Computed values

V2In2N (R-3m) | PBEsol (remark: doubtful: the cell may not be fully relaxed) | mean atomic volume: 15.0 A^3/atom
orthorhombic ordered Mg₀.₅Hg₀.₅Te (Pmn2₁, No. 31) | PBEsol | aggregate shear-wave velocity VS: 1.468 km/s | θD from elastic constants: 151.8 K
ScPtNi2 (P4/mmm), at 10 GPa | LDA | density of states within about 0.2 eV of the Fermi energy: 1.065 states/eV per atom | average vF: 2.373 10⁵ m/s | maximum local spin moment: 0.036 μB
monoclinic Au₂Sc₂SeS₃ (Cm, No. 8) | PBEsol (remark: without LO-TO splitting) | ω_max(Γ): 354 cm^-1
trigonal YTiAu₂Ge₂ (P3m1, No. 156), using the YScAu₂Ge₂ cell parameters | PBEsol+SOC | density of states within about 0.2 eV of the Fermi energy: 0.585 states/eV per atom | maximum local spin moment: 0.764 μB | max. abs. orbital moment on a single atom: 0.005 μB
monoclinic SrPb₅Te₆ (C2/m, No. 12), external pressure of 1.5 GPa | r2SCAN | mean atomic volume: 34.3 A^3/atom
tetragonal RuPt₃ (P4/mmm, No. 123) | mBEEF | density of states within about 0.2 eV of the Fermi energy: 1.188 states/eV per atom
cherepanovite (RhAs) | optB88-vdW | density of states within about 0.4 eV of the Fermi energy: 0.524 states/eV per atom
monoclinic Ag₆AsPS₈ (Pm, No. 6), under uniaxial strain of -2.4% in the [100] direction | DD-PBE0 | calculated minimum direct band gap: 1.793 eV
Sc2S3 (Pbcn) | evGW0@r²SCAN | calculated minimum direct band gap: 3.063 eV [experiment: Sc2S3 (Fddd): band gap 2.8 eV]
tetragonal Ta₄WCr (P4/mmm, No. 123) | HSEsol | mean atomic volume: 16.2 A^3/atom
monoclinic TlCl₂Br (Cm, No. 8) | SCAN+rVV10 | me*: 0.46 mₑ
rhombohedral HgGa₂Se₂ (R3̄m, No. 166) | r2SCAN | heat of formation: -0.52 eV per atom
trigonal SnO₂ (P3₂21, No. 154) | AM05 | mean atomic volume: 17.8 A^3/atom [experiment: SnO2 (P42/mnm): volume 11.92 Å³/atom (diffraction)]
MgLu3O (Pm-3m), +3% biaxial strain in the (111) plane, other dimensions held | SCAN+rVV10 | density of states within about 0.2 eV of the Fermi energy: 0.536 states/eV per atom | energy difference ΔE with respect to the unstrained lattice: 19.64 meV per atom | mean in-plane stress σ∥ (positive = tensile): 5.330 GPa
AlB2-type ZrB₂, under uniaxial strain of -2.4% in the [11̄00] direction | r2SCAN | average lateral strain: 0.367 %